Computed values

Q: What does r2SCAN give for trigonal Ga2AlN3 in P3m1, #156 (uniaxial strain ε = -1.5% along [0001])?
A: The mean transverse strain ε_trans is 0.262 %.

Task: estimate the r2SCAN result for CuPt-ordered GaAlAs2.
Answer: calculated bandgap 1.33 eV

Q: What does TM give for tetragonal CaScS2 in P4/mmm, #123?
A: The calculated bandgap is 0.00 eV.

Task: estimate the r2SCAN result for tetragonal Y2NiZn in P4/mmm, #123 (in the unit cell of Y2AuZn).
Answer: mean NN distance 3.065 Å and ⟨d⟩ from the Ni site to its 8 NNs 3.037 Å

Q: What does PBEsol give for Ra2ZrSnO6 in Fm-3m?
A: The cell volume per atom is 14.7 Å³ per atom.

Task: estimate the r2SCAN result for Ta3W2Mo in P4/mmm.
Answer: lowest optical phonon frequency at Γ (imaginary shown as negative) 64.79 cm⁻¹

Task: estimate the PBEsol result for ScCd2 in P6/mmm (on the lattice of ScZn2).
Answer: density of states within about 0.2 eV of the Fermi energy 0.708 states/eV per atom and ⟨vF⟩ 4.589 10⁵ m/s

Q: What does GW (G0W0 from r2SCAN) give for CaTiO3 in Imma?
A: The calculated bandgap is 3.88 eV.
When CaTiO3 (Pnma) is measured, the band gap is 3.62 eV.

Task: estimate the HSE06 result for tetragonal In2Al3As5 in I-4m2, #119 (in the unit cell of Ga2Al3As5).
Answer: calculated bandgap 1.71 eV

Task: estimate the PET-MAD-S 1.6 (machine-learned potential) result for anti-B-sesquioxide-type Mg3N2.
Answer: cell volume per atom 11.5 Å³ per atom

Q: What does PET-MAD-S 1.6 (machine-learned potential) give for Mg4AuCu3 in P4/mmm?
A: The bulk elastic modulus is 76 GPa.

Task: estimate the r2SCAN+D3(BJ)-ATM result for 4Hb-TaS2 in P63/mmc, #194.
Answer: cell volume per atom 19.4 Å³ per atom
As measured, TaS2 (Fmm2) has a volume of 35.06 Å³/atom (diffraction).

Q: What does PBEsol give for hexagonal HfCuIn in P63mc, #186?
A: The density of states within about 0.2 eV of the Fermi energy is 0.270 states/eV per atom.

Q: What does r2SCAN give for trigonal BeCd3S3Se in P3m1, #156 (under 1 GPa) (remark: without LO-TO splitting)?
A: The highest-frequency Γ mode without LO–TO splitting is 546 cm⁻¹.

Task: estimate the optB88-vdW result for rhombohedral SnGe3O6 in R3, #146 (under 1.5 GPa).
Answer: lowest optical phonon frequency at Γ (imaginary shown as negative) 126.9 cm⁻¹

Task: estimate the PBEsol result for tetragonal Co5Al4Ge in P4/mmm, #123 (uniaxial strain ε = +1% along [001]).
Answer: magnetic moment 0.12 μB/atom

Task: estimate the r2SCAN+rVV10 result for tetragonal AlInN2 in P-4m2, #115.
Answer: calculated bandgap 1.53 eV
Measurements on Al0.5In0.5N (alloy, wurtzite, P63mc) find an optical gap of 2.56 eV (film, sputtered on sapphire, degenerate n-type 10^20-10^21 cm-3, Burstein-Moss shifted).

Q: What does LDA give for tetragonal Mg4NiTl in I422, #97 (remark: doubtful: it includes the strain energy of another functional's geometry)?
A: The formation energy per atom is -0.05 eV atom⁻¹.

Task: estimate the HSE06 result for tetragonal PbS in P4/nmm, #129.
Answer: calculated bandgap 1.13 eV
Experimentally, PbS (galena, Fm-3m) has a band gap of 0.4 eV.

Q: What does HSE06 give for hexagonal TaGe2 in P6422, #181 (in the unit cell of TaSi2) (remark: without LO-TO splitting)?
A: The highest-frequency Γ mode without LO–TO splitting is 300 cm⁻¹.

Q: What does TM give for tetragonal Y2NBi in P4/nmm, #129 (biaxially strained by +2% in the (110) plane)?
A: The density of states within about 0.2 eV of the Fermi energy is 0.094 states/eV per atom, the strain energy is 9.817 meV/atom and the mean in-plane stress σ∥ (positive = tensile) is 3.448 GPa.

Task: estimate the r2SCAN result for cubic Ba2TlNbO6 in Fm-3m, #225.
Answer: cell volume per atom 15.0 Å³ per atom

Task: estimate the MACE-MPA-0 (machine-learned potential) result for rhombohedral Cd2Mg3SSe4 in R3m, #160.
Answer: GH 16.31 GPa, Hill Young's modulus EH 43.73 GPa, elastic modulus C11 73.61 GPa, elastic modulus C12 35.50 GPa, elastic modulus C13 29.25 GPa and elastic modulus C33 75.73 GPa

Task: estimate the r2SCAN result for hexagonal NiSnO2 in P63/mmc, #194 (remark: not the ground state).
Answer: density of states within about 0.2 eV of the Fermi energy 0.468 states/eV per atom and spin polarisation near the Fermi level 56.49 %